First-principles data

We ran DFT (PBE) on vacancy-ordered double perovskite Rb2TiCl6 (space group #225) and found that its atomic volume is 30.0 A^3/atom. When it is measured, the volume is 27.13 Å³/atom (diffraction).